Task: estimate the r²SCAN result for Cr4ScC4 (#87) (pressure: 4 GPa).
Answer: volumetric change -1.760 %

Task: estimate the r²SCAN result for NbGaBa2O6 (#123) (-1.6% [100] uniaxial strain).
Answer: cell volume per atom 13.2 A^3/atom

Task: estimate the AM05 result for velikite (SnHgCu2S4) (remark: doubtful: it includes the strain energy of another functional's geometry).
Answer: ΔH_f -0.27 eV per atom

Task: estimate the PET-MAD-S 1.6 (machine-learned potential) result for ZnAu6La2 (#164).
Answer: elastic stiffness constant C44 23.26 GPa, polycrystalline Poisson's ratio ν (Hill average) 0.435, longitudinal sound velocity v_l (polycrystalline) 2.909 km/s, transverse elastic wave velocity in the polycrystal 0.984 km/s and Debye temperature from elastic wave velocities 119.6 K

Q: What does HSE06+D3 give for C4H9N5 (#15) (biaxially strained by -1% in the (001) plane)?
A: The computed smallest direct gap is 6.978 eV, the strain-induced change in total energy is 0.318 meV per atom and the ⟨σ_∥⟩ (tension positive) is -0.371 GPa.

Q: What does GLLB-SC give for alpha-quartz GeO2 (+0.75% [1-100] uniaxial strain)?
A: The electron band mass is 0.47 mₑ.

Task: estimate the r²SCAN result for SrBa2Li3AsSb2 (#38).
Answer: cell volume per atom 30.0 A^3/atom

Q: What does r²SCAN give for In2Ga2As3Sb (#156)?
A: The ΔH_f is -0.33 eV per atom.

Q: What does GGA-PBEsol give for LiHg2TlS4 (I-42m)?
A: The lowest optical phonon frequency at Γ (imaginary shown as negative) is 30.06 1/cm.

Q: What does r²SCAN give for Au6Si2O7 (#12) (cell parameters taken from Ag6Si2O7)?
A: The average nearest-neighbour interatomic distance is 1.841 Å and the average distance from the Au site to the atoms in its nearest-neighbour shell is 2.340 Å.

Task: estimate the GGA-PBEsol result for TiMo2TaSi4 (Pmm2) (+2.4% biaxial strain in the (100) plane).
Answer: cell volume per atom 14.9 A^3/atom

Q: What does r²SCAN give for Zr2Ta2C3 (C2/m)?
A: The average distance from the Zr site to its 4 nearest neighbors is 2.304 Å.

Task: estimate the MACE-MPA-0 (machine-learned potential) result for NiGe2 (Cmce) (+2% biaxial strain in the (010) plane).
Answer: cell volume per atom 15.8 A^3/atom

Task: estimate the AM05 result for Cr3Ge (#223) (+1% [111] uniaxial strain).
Answer: near-Fermi-level density of states (DOS, window half-width ≈ 0.2 eV) 0.751 states/eV per atom, strain-induced change in total energy 1.235 meV per atom and σ (uniaxial, tension positive) 3.441 GPa

Task: estimate the HSE06 result for KSmO2 (R-3m) (+2.25% uniaxial strain along [11-20], other dimensions held).
Answer: largest local spin magnetic moment μ_spin 4.916 μ_B

Task: estimate the rev-vdW-DF2 result for MgIr2Pb2 (Pmmn).
Answer: near-Fermi-level density of states (DOS, window half-width ≈ 0.2 eV) 0.446 states/eV per atom

Q: What does r2SCAN+D3(BJ) give for CO2 (#136) (pressure: 0.5 GPa) (remark: without LO-TO splitting)?
A: The highest Γ-point phonon frequency is 2372 1/cm.
In experiments on CO2 (alpha-CO2 (cubic), Pa-3), the highest zone-centre phonon is 2344 cm⁻¹ (film, 65 K, infrared transmission spectroscopy).

Q: What does TASK give for V3Te2Se4 (#8) (-2% [010] uniaxial strain)?
A: The near-Fermi-level density of states (DOS, window half-width ≈ 0.2 eV) is 0.466 states/eV per atom.

Task: estimate the HSE06+D3 result for C4H9NO2S (#2).
Answer: cell volume per atom 8.6 A^3/atom
Experimentally, it has a volume of 8.78 Å³/atom (135 K, diffraction).

Task: estimate the HSE06 result for NbGaCa2O6 (#87) (cell parameters taken from Sr2GaNbO6).
Answer: computed E_g 5.12 eV

Task: estimate the N12 result for KB6 (#221).
Answer: ΔH_f 0.04 eV per atom

Q: What does LDA give for InAl3BP5 (R3m)?
A: The hole effective mass (harmonic mean over directions) is 0.334 mₑ.

Task: estimate the LAK result for TiZrCN (R3m) (-2.4% uniaxial strain along [1-100]).
Answer: cell volume per atom 11.3 A^3/atom

Q: What does r²SCAN give for Sc2CoAlO6 (R3)?
A: The crystal density is 4.610 g/cm^3, the average nearest-neighbour interatomic distance is 1.928 Å, the a-axis lattice constant is 5.082 Å, the lattice parameter c is 13.13 Å and the average distance from the Co site to its 6 nearest neighbors is 1.934 Å.